Experiment gives ThNi2 (P6/mmm) a volume of 17.47 Å³/atom (diffraction). Calculations on ThNi2 [P6/mmm] with DFT-r2SCAN yield a mean atomic volume of 18.1 Å³ per atom.
Calculations on Cs12GaGe4NbS18 [Cm, no. 8] with derived from DFT (r2SCAN) yield an Eg (r2SCAN starting point of G0W0) of 1.05 eV.
Calculations on CoFe3Lu2Si4 [P4/nmm, no. 129] with DFT-r2SCAN yield a maximum on-site magnetic moment of 2.55 μ_B, a saturation magnetisation μ_0M_s of 0.58 T, a magnitude of the spin polarisation of the Fermi-level density of states of 20 % and an energetic preference for ferromagnetism over the lowest-lying alternative ordering of 6 meV per magnetic atom.
Calculations on Co2BPSe6 [P42nm, no. 102] with r2SCAN+rVV10 yield a mean atomic volume of 22.4 Å³ per atom.
With DFT-PBEsol, we obtain for Be3Rh4Co3 [P4/mmm, no. 123] a ΔEf of -0.32 eV atom⁻¹.
Calculations on MnTi6As [Pm-3, no. 200] with DFT-r2SCAN yield a D_calc of 5.40 g/cm3, an energy above the convex hull of competing phases of 89 meV atom⁻¹, a cohesion energy of 4.59 eV atom⁻¹ and a DOS(EF) of 1.00 per eV per atom.
With DFT-PBEsol, we obtain for Sn2CuTi5 [I4/mcm, no. 140] a theoretical energy band gap of 0.00 eV.
Calculations on VTiO4 [Cmmm, no. 65] (double counting: following, bands: r2scan, kelvin: 600) with r2SCAN+DMFT at 600 K, paramagnetic yield a largest screened local moment along one axis from paramagnetic DMFT of 0.98 μ_B.
Calculations on OsThMnLaO7(021) [Imm2, no. 44] with r2SCAN+U (remark: may be polar) yield a specific surface energy of 1.13 J/m².
With the filling of voids (a learned potential's choice of filling), we obtain for Mn3PdSi [P212121] (element: N) a number of N atoms inserted per formula unit of 1.
With DFT-r2SCAN, we obtain for Fe2As(102) [Amm2, no. 38] a specific surface energy of 0.72 J/m².
With r2SCAN+U, we obtain for MoIn2O5 [Cc, no. 9] a theoretical minimum direct energy gap of 1.60 eV.
Calculations on NiFe3P2 [Pmc21, no. 26] with DFT-r2SCAN yield a D_calc of 7.32 g/cm3, an energy above the convex hull of competing phases of 16 meV atom⁻¹, a cohesion energy of 4.60 eV atom⁻¹ and a DOS(EF) of 0.31 per eV per atom.
With r2SCAN+DMFT at 600 K with a fixed double counting, we obtain for MoCrSi [Pnma] (double counting: fixed, bands: r2scan, kelvin: 600) a DMFT magnetic-ion character of the band-edge states (lesser of the two edge values, 0 if there is no gap or a broad band defines it) of 0.00 %.
With r2SCAN+U, we obtain for Rh6FeCu5O13 [Pmn21, no. 31] a mean atomic volume of 11.7 Å³ per atom.
Calculations on Mg5O3 [I4/mmm, no. 139] with DFT-r2SCAN yield a mean atomic volume of 12.3 Å³ per atom.
Calculations on Ra2SiO4 [C2/c, no. 15] with DFT-r2SCAN (remark: the crystal is unstable) yield a reaction energy for SiO2(s) release of 1.37 eV per formula unit of SiO₂.
With a fit to the RPA's screening (on r2SCAN's bands), we obtain for Ba5B3O9Cl [C2221, no. 20] a reciprocal screening length of 1.35 Å⁻¹.
With DFT-r2SCAN, we obtain for Ta4Cu2O11 [C2/c, no. 15] a rigidity modulus of 44 GPa and an E of 124 GPa.
With r2SCAN+U, we obtain for Cu3MgCo8O16 [C222] a total magnetic moment per atom of 0.00 μB per atom.
As measured, CoO(OH) (P63/mmc) has a volume of 7.77 Å³/atom (diffraction). Calculations on CoO(OH) [R3m] (no spin) with r2SCAN+U yield a mean atomic volume of 7.7 Å³ per atom.
Calculations on Fe2Li5N4 [I222, no. 23] with DFT-r2SCAN yield a mean atomic volume of 9.6 Å³ per atom.
With DFT-PBEsol, we obtain for Nb2TiS4 [Pnnm, no. 58] a mean atomic volume of 16.7 Å³ per atom.
Calculations on CaAgSb [Pnma] with r2SCAN+rVV10 yield a total magnetic moment per atom of 0.00 μB per atom.